Computed values

r2SCAN meta-GGA run on PtNi4Al5 (space group P4/m, No. 83) finished: cell parameter a = 6.502 angstrom, lattice parameter c = 2.902 angstrom, crystallographic density Dx = 7.644 g/cm³, mean NN distance = 2.487 angstrom, minimum first-shell distance around Al = 2.469 angstrom, largest Al–ligand distance in the first coordination shell = 3.061 angstrom
r2SCAN meta-GGA run on Ca3CuN2O (space group P4/mmm), +2% uniaxial strain along [001] finished: cell parameter a = 3.476 angstrom, lattice parameter c = 8.701 angstrom, crystallographic density Dx = 3.597 g/cm³, mean NN distance = 2.146 angstrom, minimum first-shell distance around Ca = 2.380 angstrom, largest Ca–ligand distance in the first coordination shell = 2.542 angstrom
DFT (PBEsol) run on MgZnSSe (space group Pm), -1.6% biaxial strain in the (001) plane finished: cell parameter a = 5.575 angstrom, length of lattice vector b = 3.916 angstrom, lattice parameter c = 8.087 angstrom, crystallographic density Dx = 3.776 g/cm³, mean NN distance = 2.383 angstrom, minimum first-shell distance around Mg = 2.422 angstrom
DFT (PBEsol) run on Nb3Mn5Co3Zn (space group P3m1, No. 156), +0.75% uniaxial strain parallel to [0001] finished: cell parameter a = 4.688 angstrom, lattice parameter c = 7.735 angstrom, crystallographic density Dx = 8.973 g/cm³, mean NN distance = 2.441 angstrom, minimum first-shell distance around Zn = 2.723 angstrom, largest Zn–ligand distance in the first coordination shell = 2.860 angstrom
DFT (PBEsol) run on LaRuSi2 (space group Cmcm) finished: cell parameter a = 4.272 angstrom, length of lattice vector b = 16.88 angstrom, lattice parameter c = 4.143 angstrom, crystallographic density Dx = 6.583 g/cm³, mean NN distance = 2.572 angstrom
r2SCAN+rVV10 run on C6H14F2N2O10Sn2 (space group P-1, No. 2), at 3 GPa finished: cell parameter a = 5.884 angstrom, length of lattice vector b = 7.169 angstrom, lattice parameter c = 7.765 angstrom, crystallographic density Dx = 2.975 g/cm³, mean NN distance = 1.197 angstrom, minimum first-shell distance around O = 0.965 angstrom; vs measured: C6H14F2N2O10Sn2 (P-1): a = 6.045, b = 7.704, c = 8.025 Å (crystal structure determination, on the paper's own axes)
r2SCAN meta-GGA run on Y2AuMg (space group Fm-3m) finished: cell parameter a = 7.338 angstrom, crystallographic density Dx = 6.710 g/cm³, mean NN distance = 3.177 angstrom, minimum first-shell distance around Au = 3.177 angstrom, largest Au–ligand distance in the first coordination shell = 3.177 angstrom
r2SCAN meta-GGA run on Ti4InN2S (space group P-6m2, No. 187), -2.4% (11-20) biaxial strain finished: cell parameter a = 3.090 angstrom, lattice parameter c = 12.18 angstrom, crystallographic density Dx = 5.923 g/cm³, mean NN distance = 2.214 angstrom, minimum first-shell distance around Ti = 2.041 angstrom, largest Ti–ligand distance in the first coordination shell = 2.130 angstrom